DFT results

Be3ZnS2Se2 [R3m], (0001) in-plane biaxial strain of -4.5% / HSE06+BSE / refractive index at λ = 589 nm from the Bethe–Salpeter equation 2.497
Mg3CaO4 [Pmmm] / HSE06+BSE / refractive index at λ = 589 nm from the Bethe–Salpeter equation 1.883
Pb2ZrTiO6 [Cm] / HSE06+BSE / refractive index at λ = 589 nm from the Bethe–Salpeter equation 2.584; vs observed: PbZr0.5Ti0.5O3 (alloy, P4mm): refractive index 2.54 (film, ellipsometry at 633 nm)
Ba2SiO4 [I4/mmm] / HSE06+BSE / refractive index at λ = 589 nm from the Bethe–Salpeter equation 2.121; vs observed: Ba2SiO4 (Pnma): refractive index 1.81 (at 589 nm, least principal value)
titanite-type CaGe2O5 [C2/c] / HSE06+BSE / refractive index at λ = 589 nm from the Bethe–Salpeter equation 1.905
Sc2Zr2O7 [Fd-3m] / HSE06+BSE / refractive index at λ = 589 nm from the Bethe–Salpeter equation 2.238
Al2PAs [R3m] / HSE06+BSE / refractive index at λ = 589 nm from the Bethe–Salpeter equation 3.257
ZnGa2GeN4 [I-42m], (001) in-plane biaxial strain of +1.5% / HSE06+BSE / refractive index at λ = 589 nm from the Bethe–Salpeter equation 2.453